Computed values

DD-RSH-CAM with spin-orbit coupling gives Mg<sub>3</sub>MoN<sub>4</sub> (C2) a theoretical VBM–CBM gap of 2.67 eV.

r2SCAN+rVV10 gives Bi2IrSe5 (P-1) a theoretical VBM–CBM gap of 0.54 eV.

r²SCAN gives Zr<sub>3</sub>SnGe<sub>3</sub> (Immm) (no spin) a theoretical VBM–CBM gap of 0.00 eV.

Experiment gives CuBS2 (I-42d) a band gap of 3.61 eV (powder, UV-Vis diffuse reflectance). HSE06 gives CuBS<sub>2</sub> (Pmc2<sub>1</sub>) a theoretical VBM–CBM gap of 2.29 eV.

HSE06 gives LaMnSiO<sub>5</sub> (C2/c) a theoretical VBM–CBM gap of 3.67 eV.

r2SCAN+rVV10 predicts that LuBiSnO<sub>6</sub> (P2/c) has a theoretical VBM–CBM gap of 1.35 eV.

HSE06 gives Cs<sub>2</sub>Mn<sub>6</sub>GeS<sub>5</sub> (Fmm2) a theoretical VBM–CBM gap of 1.77 eV.

r²SCAN predicts that SrAcFe<sub>3</sub>O<sub>7</sub> (P2<sub>1</sub>) has a theoretical VBM–CBM gap of 2.29 eV.

r²SCAN predicts that Tb3V (P4/mmm) (remark: 4f levels left out) has a theoretical VBM–CBM gap of 0.00 eV.

HSE06 predicts that Cs<sub>4</sub>Zn<sub>3</sub>CrO<sub>8</sub> (P-4) has a theoretical VBM–CBM gap of 2.29 eV.

In experiments on SrSi2 (SrSi2 type, P4332), the band gap is 0.04 eV (thermal gap from carrier density at 180-300 K, Hall carrier density). HSE06 predicts that strontium disilicide (SrSi<sub>2</sub>) (P6<sub>3</sub>mc) has a theoretical VBM–CBM gap of 0.70 eV.

As measured, Bi2S3 (orthorhombic, Pnma) has a band gap of 1.3 eV. an optimally tuned hybrid with spin-orbit coupling predicts that bismuth sulfide (Bi<sub>2</sub>S<sub>3</sub>) (R-3m) has a theoretical VBM–CBM gap of 0.60 eV.